Simulation summary

DFT (r2SCAN) run on ordered In0.2Ga0.4Al0.4P (Cm) finished: lowest optical-branch frequency at the BZ center (negative for an imaginary mode) = 72.56 1/cm, ε∞ (isotropic average) = 8.574, zero-frequency electronic refractive index (directional average) = 2.928
PET-OMAD-S (machine-learned potential) run on PtAg3 (Pm-3m), +3% uniaxial strain parallel to [111] finished: V/N = 16.3 Å³ per atom
PET-OMat-S (machine-learned potential) run on alpha-TiPt finished: V/N = 15.7 Å³ per atom; vs measured: TiPt (Pm-3m): volume 16.26 Å³/atom (diffraction)
DFT-PBEsol run on CsAuCdSe2 (Cmme) finished: enthalpy of formation = -0.68 eV atom⁻¹
TASK run on CsSrBiBr6 (P312), -0.8% biaxial strain in the (11-20) plane finished: theoretical band gap Eg = 4.83 eV
PBE0 run on Cu2NiSiO4 (P2/m), ε = +1.6% along [001], all other strain components zero finished: theoretical band gap Eg = 3.55 eV
WC run on ordered Mg0.75Cd0.25O (Pmmm) (remark: doubtful: it includes the strain energy of another functional's geometry) finished: enthalpy of formation = -2.28 eV atom⁻¹
DFT-PBEsol run on ordered In0.6Ga0.4P0.4Sb0.6 (C2), biaxially strained by +0.8% in the (010) plane (remark: without LO-TO splitting) finished: highest phonon wavenumber at q = 0 (without LO–TO splitting) = 327 1/cm
DFT (LDA) run on AgGeSb (P213) (remark: doubtful) finished: DOS near EF (about ±0.4 eV) = 0.522 states/eV per atom
DFT (r2SCAN) run on RbLiZn3O4 (Cm) finished: electron band mass = 0.31 mₑ
HLE16 run on ordered AgI0.25Cl0.75 (Pm-3m) finished: reciprocal of the direction-averaged inverse hole effective mass = 0.622 mₑ
PET-MAD-S 1.6 (machine-learned potential) run on LaAu4Pd (F-43m) finished: G_Hill = 25.18 GPa, Hill Young's modulus EH = 70.46 GPa, stiffness matrix element C11 = 144.7 GPa, stiffness matrix element C12 = 102.1 GPa, stiffness matrix element C44 = 28.17 GPa, νH = 0.399
BEEF-vdW run on K2AlTlTe4 (I-42m) (remark: without LO-TO splitting) finished: highest phonon wavenumber at q = 0 (without LO–TO splitting) = 277 1/cm
DFT (r2SCAN) run on ordered Ta0.5Nb0.5W (C2/m) finished: DOS near EF (about ±0.2 eV) = 0.754 states/eV per atom, average vF = 6.142 10⁵ m/s, orientationally averaged unscreened plasma frequency = 7.757 eV, ρ0λ averaged over transport directions = 6.545 10⁻¹⁶ Ω m²
PBE0 run on In3PAs2 (I-4m2) finished: theoretical band gap Eg = 1.23 eV; vs measured: In3PAs2 (alloy, F-43m): band gap 0.7 eV (0 K, transmission edge and photoluminescence)
hybrid DFT (HSE06) run on KLiO (P4/nmm) finished: theoretical band gap Eg = 4.88 eV
hybrid DFT (HSE06) run on Cu2ZnHfS4 (I-42m) finished: theoretical band gap Eg = 2.39 eV
GFN1-xTB (tight binding) run on ZrWS4 (Cm) (remark: doubtful: it relaxed to a cell whose proportions differ from the given one's by over 8%) finished: lowest optical-branch frequency at the BZ center (negative for an imaginary mode) = 95.82 1/cm
DFT-PBEsol run on HfNb2C2 (R-3m) finished: enthalpy of formation = -0.74 eV atom⁻¹
rVV10 run on ordered PtS0.75Se0.5Te0.75 (P3m1) finished: enthalpy of formation = 0.03 eV atom⁻¹
DFT-PBEsol run on NaScSTe (Cc) (remark: doubtful: it relaxed to a cell whose proportions differ from the given one's by over 8%) finished: V/N = 24.9 Å³ per atom
hybrid DFT (HSE06) run on ordered Cd0.25Zn0.75S0.5Se0.5 (Amm2), using the MgZn3S2Se2 cell parameters finished: theoretical min. direct gap = 2.336 eV
DFT (LDA) run on tungsten oxytribromide (C2/m) finished: DOS near EF (about ±0.2 eV) = 0.915 states/eV per atom
DFT (r2SCAN) run on Ta5Ru (P4/mmm) finished: cell parameter a = 3.221 Å, unit-cell parameter c = 9.941 Å, crystal density = 16.20 g cm⁻³, average nearest-neighbor distance = 2.802 Å